Simulation summary

Crystal; Symmetry; Case; measured; Functional; Remark; Result
Ti8Sn4ON3; #164; -; -; r2SCAN meta-GGA; -; E_f -1.2 eV/atom
La2MgAl3; #166; (01-12) surface plane; -; r²SCAN+rVV10; -; electron work function 3.1 eV
Cu2In2Se3S; C2; -; CuInSe1.5S0.5 (alloy, I-42d): band gap 1.1 eV (film, 295 K, optical transmission); HSE06 hybrid DFT; -; theoretical energy gap 0.9 eV
CaIr2O6; #162; V_O^0, oxygen chemical potential at its upper limit; -; HSE06 hybrid DFT; -; defect formation enthalpy ΔH_f 2.8 eV
Zr4Co4Si7; I4/mmm; -; -; r2SCAN meta-GGA; -; mean formation energy of a set of vacancies 1.66 eV
BaV2O6; C222; -; -; HSEsol; -; theoretical energy gap 4.5 eV
Rb2Pb2Te3; Pnma; -; -; r²SCAN+rVV10; -; cell volume per atom 40 Å³ per atom
Ba7B4Se13; #15; (010) surface plane; -; r²SCAN+rVV10; -; ionization potential 4.7 eV
MgZn3Se4; #121; (102) surface plane; -; the study of adsorption in HSE06+D4 (starting from r²SCAN's structures); -; H adsorption energy (HSE06+D4) 1.89 eV
Na3Ca2TaO6; #70; -; -; HSE06 hybrid DFT; -; E_f -2.6 eV/atom
SrCa5O6; #164; -; -; r2SCAN meta-GGA; -; "shallow-donor binding energy in the hydrogenic effective-mass approximation 68.1 meV; orbit radius of a donor electron in the hydrogenic model 7.2 Å; static relative permittivity ε_r screening a point charge 14.6"
Ca2AuN; Cmcm; (010) surface; -; r²SCAN+rVV10; -; electron work function 4.0 eV
Hf2InN; #194; -; -; HSE06 hybrid DFT; -; cell volume per atom 17 Å³ per atom
NaBa16Cu31O32; C2/m; -; -; r2SCAN meta-GGA; -; magnetization M 0.0 μB/atom
Al5As3S3; #25; -; -; r²SCAN+rVV10; -; magnetization M 0.0 μB/atom
Ba3Sc(CO3)F7; #63; -; -; r²SCAN+rVV10; -; K_0 68 GPa
AgAlSeS; Cc; -; -; HSEsol; -; magnetization M 0.0 μB/atom
Pt7MoN16; R-3; -; -; r2SCAN meta-GGA; -; "G 169 GPa; tensile modulus 426 GPa"
Sr2Ag2In; #15; -; -; r2SCAN meta-GGA; -; K_0 40 GPa
PtSnS; Pca21; -; -; r2SCAN meta-GGA; -; K_0 126 GPa
Te2SO7; #31; -; volume 14.33 Å³/atom (diffraction); HSE06+D3; -; cell volume per atom 14 Å³ per atom
AcB6; #221; -; -; r2SCAN meta-GGA; -; "G 157 GPa; tensile modulus 364 GPa"
LiBaSb; #62; -; -; r2SCAN meta-GGA; -; E_f -1.1 eV/atom
Ca4RhZn; F-43m; -; -; r2SCAN meta-GGA; -; "calculated density 3.24 g/cm³; energy above the convex hull of competing phases 49 meV per atom; cohesive energy of the solid 2.79 eV/atom; density of states at the Fermi level 0.58 per eV per atom"
Nb6RhAu; #200; (211) surface plane; -; DFT (PBEsol); -; electron work function 4.1 eV
LaMgNi2; Pnma; (001) surface, no spin; -; r2SCAN meta-GGA; -; electron work function 3.3 eV
V3Mo3Ge2; #155; -; -; r2SCAN meta-GGA; -; E_f -0.4 eV/atom
Bi2O2(SO3); #1; -; -; G0W0 with spin-orbit coupling; -; theoretical energy gap 3.1 eV
Gd3(BO3)2F3; #15; -; -; r2SCAN meta-GGA; the magnetic order is undecided; "maximum on-site magnetic moment 6.89 Bohr magnetons; μ_0M 0.50 T; energy of the lowest non-ferromagnetic order relative to the ferromagnetic state 0.0 meV per magnetic atom"
Hg7Zn24SnSe32; #8; -; -; HSEsol; -; cell volume per atom 24 Å³ per atom
ScNiCu2; I4/mmm; -; -; r2SCAN meta-GGA; -; magnetization M 0.0 μB/atom
InAsTe; #62; -; -; r²SCAN+rVV10; -; cell volume per atom 30 Å³ per atom